Computed values

| Compound | Symmetry | System | Theory | Remark | Result | lab value |
|---|---|---|---|---|---|---|
| Si2GeSn | P-4m2 | +1% biaxial strain in the (110) plane | DFT-LDA | - | volume 23.8 Å³/atom | - |
| ZnGeBr6 | - | ultrathin sheet | PET-OMAD-S (machine-learned potential) | without LO-TO splitting | highest zone-center phonon 259 cm-1 | - |
| TiFe2C | Fm-3m | - | MACE-MPA-0 (machine-learned potential) | - | volume 9.4 Å³/atom | - |
| Ba2HgIn2O6 | R-3m, rhombohedral | - | HSE06@PBE | - | calculated band gap 1.64 eV | - |
| WVCN | I-4m2, tetragonal | - | DFT (PBEsol) | - | density 11.49 g/cm³; mean distance to the nearest neighbour 2.083 Å; lattice constant a 4.219 Å; lattice constant c 8.467 Å; mean distance from the V site to its 6 nearest neighbours 2.098 Å | - |
| spinel HgCr2S4 | - | +1.5% axial strain along [001] at fixed cross-section | DFT (PBEsol) | - | density of states within about 0.4 eV of the Fermi level 0.086 states/eV per atom; spin polarisation near the Fermi level 40.97 %; largest spin moment on one atom 2.872 μB; energy relative to the unstrained cell 1.392 meV/atom; uniaxial stress, positive in tension 1.786 GPa | unstrained HgCr2S4 (Fd-3m): ordered moment = 2.7 μB (for Cr, 1.5 K, neutron powder diffraction) |
| LuAlO3 | P63/mmc | -1% biaxial strain in the (10-10) plane | HSE06@PBE | - | calculated band gap 5.52 eV | - |
| TiSSe | P3m1, trigonal | - | RPBE | - | density of states within about 0.2 eV of the Fermi level 0.237 states/eV per atom; mean Fermi velocity 3.629 10⁵ m/s | - |
| AuScZn2 | Fm-3m, cubic | - | DFT (PBE) | - | density of states within about 0.2 eV of the Fermi level 0.328 states/eV per atom; mean Fermi velocity 6.461 10⁵ m/s; shear modulus (Hill average) 36.93 GPa; Young's modulus (Hill average) 98.70 GPa; elastic constant C11 119.3 GPa; elastic constant C12 90.98 GPa | - |
| TiSnSi2O8 | P3, trigonal | P = 4 GPa | r2SCAN meta-GGA | - | hole mass (harmonic mean over directions) 2.620 m_e | - |
| SrTiO3 | P4mm | - | DFT (PBEsol) | doubtful | birefringence (extraordinary less ordinary index) -0.029 | SrTiO3 (phase not stated): size of the birefringence = 0.001 (single crystal, 99% 18O-substituted, ferroelectric, approximate low-temperature maximum, zero field, rotating analyzer) |
| Ga2Al2GeO8 | Cm, monoclinic | uniaxial strain ε = +1% along [001] | SevenNet-l3i5 (machine-learned potential) | - | energy relative to the unstrained cell 0.787 meV/atom; uniaxial stress, positive in tension 2.313 GPa | - |
| Ge2SiN4 | I-42d, tetragonal | - | DFT (PBEsol) | - | lattice constant a 6.735 Å; lattice constant c 6.615 Å; density 5.077 g/cm³; mean distance to the nearest neighbour 1.774 Å; shortest distance from Ge to its first shell of neighbours 1.850 Å; longest distance from Ge to its first shell of neighbours 1.850 Å | - |
| InGaAlN3 | Cm, monoclinic | uniaxial strain ε = -1.2% along [100] | DFT (PBE) | - | calculated smallest direct gap 1.309 eV | - |
| Ta2NbN3 | Cm | - | DFT (PBE) | - | volume 10.9 Å³/atom | - |
| GeSi2P4 | P2_1/m, monoclinic | - | DFT (PBEsol) | - | shortest distance from P to its first shell of neighbours 2.233 Å; longest distance from P to its first shell of neighbours 2.359 Å | - |
| Ti4GeC3 | P-43m | - | GFN1-xTB (tight binding) | - | longitudinal speed of sound in a polycrystal 5.744 km/s; transverse speed of sound in a polycrystal 2.315 km/s; elastic Debye temperature 316.5 K | - |
| Fe3CoS2Se2 | Pm | -2% uniaxial strain along [100] | DFT (PBEsol) | - | volume 12.9 Å³/atom | - |
| InGa2AlO6 | R3, rhombohedral | +1% axial strain along [1-100] at fixed cross-section | HSE06@PBE | - | calculated band gap 4.21 eV | - |
| TiSn3O6 | P4/mmm | on the lattice of TiPb3O6 | RPBE | - | calculated smallest direct gap 1.406 eV | - |
| Au5Sn | R32 | - | DFT (PBE) | - | formation energy -0.05 eV/atom | formation enthalpy = -34.8 kJ/mol, or -0.0601 eV/atom (ζ′, hcp) |
| CuSn3O4 | P4mm, tetragonal | - | DFT (PBE) | - | density of states within about 0.2 eV of the Fermi level 0.213 states/eV per atom | - |
| CuZn | R-3m | +2.25% biaxial strain in the (0001) plane | DFT (PBEsol) | - | strain normal to the (0001) plane -1.369 % | - |
| SrH2 | Fm-3m, cubic | - | DFT (PBE) | - | density 2.948 g/cm³; mean distance to the nearest neighbour 2.540 Å; lattice constant a 5.867 Å; mean distance from the H site to its 4 nearest neighbours 2.540 Å | SrH2 (orthorhombic, Pnma): density = 3.26 g/cm³ |